DFT results

formula; space group; system; method; remark; volume [Å³ per atom]; experimental value
Pt3NiGe2Si2; Pm; +1.2% biaxial strain in the (001) plane; DFT (PBE); -; 15.5; -
SnSi3O8; Immm; -; MACE-MPA-0+D3(BJ) (machine-learned potential); -; 9.1; -
ordered Sc0.75In0.25N; C2/m; biaxial ε∥ = +2%, (001) plane; SevenNet-0 (machine-learned potential); -; 12.0; -
HfNb3O8; Immm; at p = 3 GPa; DFT (PBE); -; 12.0; -
ordered InP0.5As0.5; P-4m2; -; PET-OMAD-S (machine-learned potential); -; 26.8; -
FeIr2Sn7; Fmm2; -; DFT (PBE); -; 20.9; -
Ca2CuSbO4; P4/mmm; at p = 5 GPa; MACE-MPA-0 (machine-learned potential); -; 13.4; -
L10 PtFe; P4/mmm; -; DFT (PBEsol); "not the ground state; doubtful: the run may have ended in a false, metastable or unconverged electronic or spin state"; 13.4; volume 13.80 Å³/atom (diffraction)
ordered Mo0.75W0.25Se2; Pmm2; biaxial ε∥ = +1.5%, (010) plane; CHGNet 0.3.0+D3(BJ) (machine-learned potential); -; 20.2; -
Mo2BC; I-4m2; +1% biaxial strain in the (001) plane; DFT (PBEsol); -; 10.0; -
WNb; Pm-3m; at p = 4 GPa; DFT-LDA; -; 15.8; -
ordered MgS0.5Se0.5; R3m; -; PW91; -; 24.9; -
LaPd2Ge2; I4/mmm; uniaxially strained by +2% along [100]; DFT (PBEsol); -; 19.1; -
ordered Mg0.4Zn0.6O; Imm2; uniaxially strained by +1% along [100]; rigid-ion Morse (force field); -; 11.9; -
BaSr2Sn3O9; P4/mmm; biaxial ε∥ = +0.8%, (001) plane; DFT (PBEsol); -; 13.8; -
molybdenum trioxide; Pm-3m; -; PET-OMAD-S (machine-learned potential); -; 13.6; MoO3 (Pnma): volume 12.68 Å³/atom (293 K, diffraction)